omega-phase Ti, under 8 GPa by PET-OMAD-S (machine-learned potential) -> V/N 15 Å3/atom; vs lab value: Ti (P63/mmc) at ambient pressure: volume = 17.66 Å³/atom (diffraction)
HfSiO4 (space group P-421m) by WC -> m_e* 1.49 m_0
B2 CoAl (space group Pm-3m) by revPBE (remark: without LO-TO splitting) -> maximum zone-center phonon frequency (no LO-TO splitting) 323 1/cm
Cu3GeO4 (space group Cm) by vdW-DF2 (remark: doubtful: it includes the strain energy of another functional's geometry) -> ΔE_f -0.7 eV/atom
cubic CaTiO3 by r2SCAN -> m_e* 0.60 m_0
rock salt MgTe by BLYP+D3(BJ) -> theoretical bandgap energy 0.5 eV; vs lab value: MgTe (phase not stated): band gap = 3.49 eV
InAgO (space group Cmme) by r2SCAN (remark: doubtful: it includes the strain energy of another functional's geometry) -> ΔE_f -0.4 eV/atom
γ-InSe (space group R3m) by LDA -> V/N 28 Å3/atom
Ti2N2O (space group Cmc21) by MACE-MPA-0 (machine-learned potential) -> V/N 17 Å3/atom
InGaSe2 (space group R3m), +3% biaxial strain in the (0001) plane by PBE+D3(BJ) -> lattice parameter a 4.013 Å, lattice parameter c 23.84 Å, calculated density 5.132 g/cm^3, mean NN distance 2.597 Å, min. Se–1NN distance 2.552 Å, maximum first-shell bond length around selenium 2.655 Å
ScPb2NbO6 (space group Amm2), (100) plane strained biaxially by -1% by PBE -> lattice parameter a 8.165 Å, lattice constant b 5.830 Å, lattice parameter c 5.963 Å, calculated density 7.583 g/cm^3, mean NN distance 2.044 Å, min. Pb–1NN distance 2.413 Å
SrPbZr2O6 (space group Amm2) by MACE-MPA-0+D3(BJ) (machine-learned potential) -> K_0 125 GPa
SnPb2CGe2 (space group I-4m2) by PBE (remark: doubtful: it includes the strain energy of another functional's geometry) -> ΔE_f 0.7 eV/atom
In4PbI6 (space group Pbam) by PBE -> theoretical minimum direct band gap 1.587 eV
Al4TeSeS2 (space group Pm) by PBEsol+SOC (remark: doubtful) -> m_e* 0.49 m_0
V (space group Im-3m) by r²SCAN+rVV10 -> V/N 13 Å3/atom; vs lab value: volume = 13.94 Å³/atom (diffraction)
BaSnS2 (space group P21/c), under biaxial strain of +3% in the (010) plane, other dimensions fixed by LDA -> mean NN distance 2.680 Å, min. S–1NN distance 2.530 Å, maximum first-shell bond length around sulfur 2.617 Å
ordered AlAs0.5Sb0.5 (space group P-4m2) by PET-OMat-S (machine-learned potential) -> V/N 27 Å3/atom
stannite-type Cu2ZnSnSe4, -2% uniaxial strain parallel to [001] by PBEsol -> V/N 23 Å3/atom; vs lab value: unstrained Cu2ZnSnSe4 (I-42m): volume = 22.93 Å³/atom (diffraction)
antifluorite Na2O, +4.5% shear, axes [001] and [110] by PBEsol -> mean NN distance 2.351 Å, min. O–1NN distance 2.351 Å, maximum first-shell bond length around oxygen 2.440 Å
AgInTe2 (space group R3m), under biaxial strain of -2.4% in the (11-20) plane, other dimensions fixed by PBEsol -> mean NN distance 2.813 Å, min. Te–1NN distance 2.742 Å, maximum first-shell bond length around tellurium 2.944 Å
Mg3Hg3S5Se (space group P3m1) by PET-OMat-S (machine-learned potential) -> K_0 51 GPa
ordered Mg0.75Zn0.25O (space group Pm-3m), +1.5% shear, axes [001] and [110] by revPBE+U+D4 -> m_e* 0.28 m_0
Al5InSb4As2 (space group Cm) by PBEsol -> calculated density 4.407 g/cm^3, mean NN distance 2.565 Å, lattice parameter a 15.93 Å, lattice constant b 4.278 Å, lattice parameter c 10.20 Å, conventional-cell β 106.0 degrees